1. SrSm2S2F4 (P-4m2): r²SCAN mean atomic volume 17.5 Å³ per atom
2. NaAlGe3O8 (Cm): r²SCAN mean atomic volume 10.3 Å³ per atom
3. K2VO2(PO4) (Cc): r²SCAN mean atomic volume 16.6 Å³ per atom; vs experiment: K2VO2(PO4) (P21/c): volume 16.20 Å³/atom (296 K, diffraction)
4. La3O4I (P4/mmm): r²SCAN mean atomic volume 21.1 Å³ per atom
5. Sr2MnFeO6 (P4/mmm): r2SCAN+U mean atomic volume 11.2 Å³ per atom
6. K4Mo3O10(OH)2 (P1): r²SCAN mean atomic volume 16.6 Å³ per atom
7. wurtzite GaP (P63mc): r²SCAN mean atomic volume 20.3 Å³ per atom; vs experiment: GaP (F-43m): volume 20.24 Å³/atom (diffraction)
8. orthorhombic perovskite NaMgH3: r²SCAN mean atomic volume 11.0 Å³ per atom; vs experiment: volume 11.38 Å³/atom (diffraction)
9. LaPd (I41/amd): r²SCAN mean atomic volume 25.7 Å³ per atom
10. IrAs (P63/mmc): GGA-PBE mean atomic volume 16.9 Å³ per atom
11. CuZnBr3 (C222): r2SCAN+rVV10 mean atomic volume 25.6 Å³ per atom
12. α-LiFeO2-type LiInO2: r2SCAN+rVV10 mean atomic volume 10.7 Å³ per atom
13. LiAuF6 (R-3): r2SCAN+rVV10 mean atomic volume 11.6 Å³ per atom
14. LaRu2Ga2B (P4/mmm): r2SCAN+rVV10 mean atomic volume 16.4 Å³ per atom
15. Ti2Nb3Ge3 (P3): r²SCAN mean atomic volume 16.7 Å³ per atom
16. Ba3Al8 (I4/mmm): GGA-PBE mean atomic volume 26.7 Å³ per atom
17. Ti2BCl2 (R-3m): r²SCAN mean atomic volume 16.8 Å³ per atom
18. Sr2ZrO4 (Cmce): r2SCAN+rVV10 mean atomic volume 15.3 Å³ per atom
19. Hf2TiSi5As (Pmmn): r²SCAN mean atomic volume 16.1 Å³ per atom
20. NaBiNi2O6 (P312): r2SCAN+U mean atomic volume 13.3 Å³ per atom
21. LuIrGe2 (Immm): r²SCAN mean atomic volume 18.4 Å³ per atom
22. LaScSe3 (Pnma), no spin: r2SCAN+rVV10 mean atomic volume 25.6 Å³ per atom
23. alpha-PbO2-type SnO2: r²SCAN mean atomic volume 11.9 Å³ per atom; vs experiment: SnO2 (P42/mnm): volume 11.91 Å³/atom (diffraction)
24. Ca3Pb2Bi2O12 (P1): r2SCAN+rVV10 mean atomic volume 13.9 Å³ per atom
25. Ni12Sn3Sb2 (I4mm): r²SCAN mean atomic volume 13.8 Å³ per atom
26. TlBiCl6 (C2/m): optB86b-vdW mean atomic volume 29.1 Å³ per atom
27. Ca(NH2)2 (I41/amd): r2SCAN+rVV10 mean atomic volume 9.6 Å³ per atom
28. Na3YH2O2 (R-3m): r²SCAN mean atomic volume 14.1 Å³ per atom
29. Zn3V2O8 (R-3m): r²SCAN mean atomic volume 11.0 Å³ per atom
30. Li2RuGe (F-43m): GGA-PBEsol mean atomic volume 12.7 Å³ per atom
31. NaHSeO4 (P21/c): r²SCAN mean atomic volume 12.9 Å³ per atom; vs experiment: volume 13.01 Å³/atom (diffraction)
32. KYTh3As5 (R3m): r²SCAN mean atomic volume 28.7 Å³ per atom